Crystal & Symmetry & System & Theory & Remark & Highest zone-center phonon [cm-1] & measured \\
\hline
Mg6Tl2N & Fm-3m & - & DFT-PBEsol & without LO-TO splitting & 424 & - \\
orthorhombic ordered Sn0.125Ge0.625Si0.25 & Cmm2, no. 35 & +4.5% biaxial strain in the (001) plane, other dimensions held & DFT-r2SCAN & without LO-TO splitting & 352 & - \\
Fe4Pd5 & I4/mmm & - & EAM (force field) & without LO-TO splitting & 245 & - \\
trigonal S & P3_221, no. 154 & +0.75% uniaxial strain along [0001] & DFT (LDA) & doubtful: it relaxed to a cell whose proportions differ from the given one's by over 8%; without LO-TO splitting & 491 & unstrained S (Fddd): highest zone-centre phonon 476.8 cm⁻¹ (vibrational spectroscopy below 20 K) \\
tetragonal Ga2S2Te & I4_1md, no. 109 & - & DFT-PBEsol & without LO-TO splitting & 377 & - \\
rhombohedral Al5P2As2Bi & R3m, no. 160 & - & DFT-PBEsol & without LO-TO splitting & 427 & - \\
orthorhombic Ag10PtAu & Fmmm, no. 69 & -1.5% biaxial strain in the (100) plane & DFT-r2SCAN & without LO-TO splitting & 171 & - \\
hexagonal CaTiB4 & P6/mmm, no. 191 & - & SevenNet-0 (machine-learned potential) & without LO-TO splitting & 813 & - \\
tetragonal ordered CoNiGe0.5Si0.5 & P4mm, no. 99 & on the lattice of Pd2Ni2GeSi & DFT-r2SCAN & doubtful: the cells may be in different spin or electronic states, so their differences needn't come from the stated change; without LO-TO splitting & 400 & - \\
trigonal PtO2 & P-3m1, no. 164 & on the lattice of NiO2 & DFT (LDA) & doubtful: it relaxed to a cell whose proportions differ from the given one's by over 8%; without LO-TO splitting & 634 & unstrained PtO2 (α, P-3m1): highest zone-centre phonon 560 cm⁻¹ (Eg, highest of Raman-active modes only, Raman scattering) \\
hexagonal NiO2 & P6_3mc, no. 186 & +0.75% biaxial strain in the (0001) plane & rVV10 & doubtful: it relaxed to a cell whose proportions differ from the given one's by over 8%; without LO-TO splitting & 621 & - \\
tetragonal ordered InZr0.5Ti0.5 & P4mm, no. 99 & - & DFT-PBEsol & without LO-TO splitting & 216 & - \\
tetragonal Ti2Ni & I4/mmm, no. 139 & - & DFT (LDA) & without LO-TO splitting & 333 & - \\
L12 VIr3 & - & - & DFT-PBEsol & without LO-TO splitting & 185 & - \\
rhombohedral ordered Cd0.6Zn0.4S0.8Se0.2 & R3m, no. 160 & - & MACE-MPA-0 (machine-learned potential) & without LO-TO splitting & 306 & - \\
tetragonal Zr6Ti4AgAu & I4/mmm, no. 139 & - & DFT-PBEsol & without LO-TO splitting & 232 & - \\
monoclinic BaYAuTe3 & P2_1/m, no. 11 & - & DFT-PBEsol & without LO-TO splitting & 179 & - \\
2H-NbSe2 & P63/mmc & +3% biaxial strain in the (0001) plane & rVV10 & without LO-TO splitting & 256 & - \\
cubic Ru2CuAl & Fm-3m, no. 225 & - & PET-OMat-S (machine-learned potential) & without LO-TO splitting & 316 & - \\
tetragonal Sr2ScSbO6 & I4/m, no. 87 & - & DFT-PBEsol & without LO-TO splitting & 766 & - \\
orthorhombic BaY2S2Se2 & Cccm, no. 66 & on the lattice of BaIn2S2Se2 & DFT-PBEsol & without LO-TO splitting & 362 & - \\
tetragonal ZrPtCoZn & I-4m2, no. 119 & - & DFT-PBEsol & without LO-TO splitting & 212 & - \\
monoclinic KAgZn3O4 & Cm, no. 8 & +1.6% biaxial strain in the (010) plane & MACE-MPA-0 (machine-learned potential) & without LO-TO splitting & 509 & - \\
rhombohedral ordered SnS0.4Se0.4Te0.2 & R3m, no. 160 & +2.4% biaxial strain in the (10-10) plane & DFT-PBEsol & without LO-TO splitting & 205 & - \\
AgNiP & P-6m2 & - & DFT-PBEsol & without LO-TO splitting & 384 & - \\
tetragonal Mg2TaCu & I4/mmm, no. 139 & - & DFT-PBEsol & without LO-TO splitting & 303 & - \\
tetragonal Mn2AlPb & I4mm, no. 107 & on the lattice of Mn2AlGe & DFT-HSE06 & without LO-TO splitting & 507 & - \\
SrZrCo2 & P4/mmm & - & HSE12s & doubtful; without LO-TO splitting & 189 & - \\
Sc2PN & P4/mmm & - & optB88-vdW & without LO-TO splitting & 443 & - \\
rhombohedral ordered K0.5Na0.5NbO3 & R3m, no. 160 & - & DFT-PBEsol & without LO-TO splitting & 909 & - \\
Cu2Ga2SeTe3 & C2 & - & PET-OMat-S (machine-learned potential) & without LO-TO splitting & 207 & - \\
wurtzite ZnO & P63mc & - & DFT-PBEsol & without LO-TO splitting & 532 & highest zone-centre phonon 551.7 cm⁻¹ (single crystal, 10 K, inelastic neutron scattering) \\